First-principles data

We ran MACE-MPA-0 (machine-learned potential) on BaHOBr (P63mc) and found that its cell volume per atom is 24.6 Å^3/atom. We ran SevenNet-l3i5 (machine-learned potential) on AgCNSe (Pnnm, no. 58) (under biaxial strain of +2.4% in the (010) plane) and found that its cell volume per atom is 24.9 Å^3/atom. When CdSe (P63/mmc, no. 194) is calculated with DFT-LDA, the cell volume per atom is 25.7 Å^3/atom. Measurements on CdSe (P63mc) find a volume of 28.05 Å³/atom (diffraction). When Cr3V5 (P4/mmm, no. 123) (under uniaxial strain of +2% in the [110] direction) is calculated with DFT (r2SCAN), the cell volume per atom is 12.4 Å^3/atom. When Ag2MnSnS4 (I-4) is calculated with DFT (r2SCAN), the cell volume per atom is 23.6 Å^3/atom. We ran DFT (PBEsol) on BiCo2Cu2In (P3m1, no. 156) and found that its cell volume per atom is 15.2 Å^3/atom. When Al2BIn3P6 (P3m1, no. 156) (under 1.5 GPa) is calculated with hybrid DFT (HSE06), the cell volume per atom is 21.1 Å^3/atom. When Ba4Cu2OS5 (C2/m, no. 12) is calculated with DFT (PBEsol), the cell volume per atom is 24.1 Å^3/atom. When Se6TeZn7 (R3m, no. 160) is calculated with SevenNet-l3i5 (machine-learned potential), the cell volume per atom is 24.5 Å^3/atom. When Al2FeRh (P4/mmm, no. 123) is calculated with DFT (PBEsol), the cell volume per atom is 12.3 Å^3/atom. When AlCoGeSc2 (C2/m, no. 12) is calculated with DFT (PBEsol), the cell volume per atom is 17.0 Å^3/atom. We ran BEEF-vdW on GeP (P-3m1) (remark: doubtful: it relaxed to a cell whose proportions differ from the given one's by over 8%) and found that its cell volume per atom is 24.1 Å^3/atom. Experimentally, GeP (C2/m) has a volume of 20.75 Å³/atom (90 K, diffraction). We ran rev-vdW-DF2 on Al4TeSeS2 (P1) and found that its cell volume per atom is 25.4 Å^3/atom. When CrPd2Ag (P4/mmm) (at 8 GPa) is calculated with DFT (r2SCAN), the cell volume per atom is 14.7 Å^3/atom. When K2O5Ti2 (C2/m, no. 12) is calculated with TPSS, the cell volume per atom is 16.1 Å^3/atom. We ran HISS on Mg4Pd6SnPb (C2/m) and found that its cell volume per atom is 16.7 Å^3/atom. When NbO5V (P4/nmm, no. 129) (under uniaxial strain of -1% in the [001] direction) is calculated with DFT (r2SCAN), the cell volume per atom is 13.3 Å^3/atom. We ran PET-OMat-S (machine-learned potential) on Ag2CuInS4 (I-42m, no. 121) (under biaxial strain of -0.8% in the (001) plane) and found that its cell volume per atom is 22.3 Å^3/atom. When Au2Pd3NiIn2 (Amm2) is calculated with DFT (PBEsol), the cell volume per atom is 15.8 Å^3/atom. We ran MACE-MPA-0 (machine-learned potential) on CuMnRbTe2 (I-4m2, no. 119) (under uniaxial strain of -1.2% in the [001] direction) and found that its cell volume per atom is 29.6 Å^3/atom. We ran hybrid DFT (HSE06) on Ag2AlBaSe4 (I-42m, no. 121) and found that its cell volume per atom is 26.1 Å^3/atom. We ran DFT (PBEsol) on CdMn3Se2Te2 (R3m) (at 1 GPa) (remark: not the ground state) and found that its cell volume per atom is 27.5 Å^3/atom. When Ga7N4P2Sb (R3m, no. 160) is calculated with PET-MAD-S 1.6 (machine-learned potential), the cell volume per atom is 16.2 Å^3/atom. When Co4CrGa3 (P4/mmm, no. 123) is calculated with DFT (PBEsol), the cell volume per atom is 11.4 Å^3/atom.